Calculated properties

hexagonal CdMoN2 in P63mc
functional: LDA
mean density of states in a window of roughly ±0.2 eV centred on EF: 0.144 states/eV per atom

tetragonal Rh2CoPb in I4/mmm
functional: PBEsol+SOC
mean density of states in a window of roughly ±0.2 eV centred on EF: 1.120 states/eV per atom
largest atomic spin magnetic moment: 1.717 Bohr magnetons
maximum absolute local orbital moment: 0.147 Bohr magnetons

hexagonal CaInSi in P63/mmc, at 2 GPa
functional: HSE06
mean density of states in a window of roughly ±0.2 eV centred on EF: 0.299 states/eV per atom

monoclinic Ti2IrAl5 in C2/m
functional: LDA (VWN)
mean density of states in a window of roughly ±0.2 eV centred on EF: 0.549 states/eV per atom

trigonal Ag2PtCu4Al3 in P3m1
functional: r2SCAN+rVV10
mean density of states in a window of roughly ±0.2 eV centred on EF: 0.336 states/eV per atom

orthorhombic Nd2Co2Al in Immm, at 10 GPa
functional: PBEsol
remark: doubtful: the average over energy may be far from the value at the Fermi level itself, and can even change the other way
mean density of states in a window of roughly ±0.2 eV centred on EF: 2.855 states/eV per atom

orthorhombic ZrAu3 in Pmmn, +3% biaxial strain in the (010) plane
functional: r2SCAN+SOC
mean density of states in a window of roughly ±0.2 eV centred on EF: 0.491 states/eV per atom
energy relative to the unstrained structure: 19.41 meV per atom
average in-plane stress (tensile positive): 5.586 GPa

Ti2GaN in R-3m
functional: r2SCAN
mean density of states in a window of roughly ±0.2 eV centred on EF: 0.418 states/eV per atom
Fermi-surface average of vF: 3.376 10⁵ m/s
G_VRH: 105.2 GPa
VRH Young's modulus: 260.9 GPa
c11: 325.6 GPa
c12: 76.46 GPa

In in Im-3m
functional: WC+SOC
mean density of states in a window of roughly ±0.2 eV centred on EF: 0.458 states/eV per atom
Fermi-surface average of vF: 14.60 10⁵ m/s

orthorhombic Ti2PdAuGa4 in Amm2
functional: PBEsol
mean density of states in a window of roughly ±0.2 eV centred on EF: 0.701 states/eV per atom

hexagonal Ti3Cu4SiGe in P-6
functional: r2SCAN
mean density of states in a window of roughly ±0.2 eV centred on EF: 0.444 states/eV per atom

tetragonal BeAg2SnSe4 in I-42m
functional: PBEsol
mean density of states in a window of roughly ±0.2 eV centred on EF: 0.097 states/eV per atom

tetragonal RuFe3Cd4 in P4/mmm
functional: r2SCAN
mean density of states in a window of roughly ±0.2 eV centred on EF: 0.540 states/eV per atom
spin polarization around the Fermi energy: -44.27 %
largest atomic spin magnetic moment: 2.897 Bohr magnetons

cubic MnCuCoAl in F-43m
functional: OFR2
mean density of states in a window of roughly ±0.2 eV centred on EF: 0.626 states/eV per atom
Fermi-surface average of vF: 4.510 10⁵ m/s
spin polarization around the Fermi energy: -32.37 %
largest atomic spin magnetic moment: 3.265 Bohr magnetons

trigonal Ba2NiLi3Si2 in P3m1
functional: PBEsol
mean density of states in a window of roughly ±0.2 eV centred on EF: 0.456 states/eV per atom
G_VRH: 16.10 GPa
VRH Young's modulus: 42.49 GPa
c11: 91.47 GPa
c12: 28.70 GPa
c13: 12.83 GPa

tetragonal LaAu2Li2 in I4/mmm, -1.6% biaxial strain in the (001) plane
functional: r2SCAN+D3(BJ)
mean density of states in a window of roughly ±0.2 eV centred on EF: 0.460 states/eV per atom

C40 TaSi2
functional: rSCAN
mean density of states in a window of roughly ±0.2 eV centred on EF: 0.330 states/eV per atom

2H-NbSe2, +4.5% uniaxial strain along [1-100], other dimensions held
functional: rVV10
mean density of states in a window of roughly ±0.2 eV centred on EF: 1.056 states/eV per atom
energy relative to the unstrained structure: 17.17 meV per atom
uniaxial stress (tension positive): 5.316 GPa

Ir7Sn in Fm-3m
functional: WC
remark: doubtful
mean density of states in a window of roughly ±0.2 eV centred on EF: 0.800 states/eV per atom

Sn2MnTe4 in R-3m
functional: vdW-DF-cx
mean density of states in a window of roughly ±0.2 eV centred on EF: 0.433 states/eV per atom
spin polarization around the Fermi energy: 41.63 %
largest atomic spin magnetic moment: 4.048 Bohr magnetons

cubic ZrPd3 in Pm-3m
functional: LDA+SOC
mean density of states in a window of roughly ±0.2 eV centred on EF: 0.431 states/eV per atom
Fermi-surface average of vF: 2.400 10⁵ m/s

orthorhombic Gd2B3C2 in Cmmm, +1.5% uniaxial strain along [001]
functional: r2SCAN
mean density of states in a window of roughly ±0.2 eV centred on EF: 0.255 states/eV per atom
spin polarization around the Fermi energy: 4.32 %
largest atomic spin magnetic moment: 6.845 Bohr magnetons

cubic V4N in Pm-3m
functional: PBEsol
mean density of states in a window of roughly ±0.2 eV centred on EF: 1.242 states/eV per atom
c11: 296.6 GPa
c12: 219.2 GPa
c44: -12.10 GPa

rhombohedral PtNi in R-3m
functional: WC
mean density of states in a window of roughly ±0.2 eV centred on EF: 1.514 states/eV per atom
Fermi-surface average of vF: 3.255 10⁵ m/s
spin polarization around the Fermi energy: -64.20 %
largest atomic spin magnetic moment: 0.776 Bohr magnetons
experiment: Ni0.5Pt0.5 (alloy, Fm-3m): ordered moment 0.28 μB (for Ni, magnetic diffuse neutron scattering)

tetragonal Zn4NiAgGa2 in P4/mmm
functional: HSE06
mean density of states in a window of roughly ±0.2 eV centred on EF: 0.245 states/eV per atom

tetragonal Ru2CoPtNi2 in P4mm
functional: r2SCAN
mean density of states in a window of roughly ±0.2 eV centred on EF: 1.129 states/eV per atom
spin polarization around the Fermi energy: -8.36 %
largest atomic spin magnetic moment: 1.998 Bohr magnetons

rhombohedral TiNb5Si3 in R3
functional: PBEsol
mean density of states in a window of roughly ±0.2 eV centred on EF: 0.505 states/eV per atom

trigonal TaNbP2 in P3m1
functional: AM05
mean density of states in a window of roughly ±0.2 eV centred on EF: 0.534 states/eV per atom

tetragonal ZrV3 in P4/nmm
functional: AM05
mean density of states in a window of roughly ±0.2 eV centred on EF: 1.462 states/eV per atom

CaAl2 in R-3m, on the lattice of CaSn2
functional: SCAN
mean density of states in a window of roughly ±0.2 eV centred on EF: 0.935 states/eV per atom
Fermi-surface average of vF: 4.272 10⁵ m/s

cubic BaSrTiRuO6 in F-43m, +1.5% uniaxial strain along [111]
functional: r2SCAN+D3(BJ)
mean density of states in a window of roughly ±0.2 eV centred on EF: 0.215 states/eV per atom
spin polarization around the Fermi energy: -100 %
largest atomic spin magnetic moment: 1.247 Bohr magnetons
energy relative to the unstrained structure: 2.246 meV per atom
uniaxial stress (tension positive): 3.884 GPa

monoclinic CoSi2 in C2/m, on the lattice of CoGe2
functional: HSE03
mean density of states in a window of roughly ±0.2 eV centred on EF: 0.347 states/eV per atom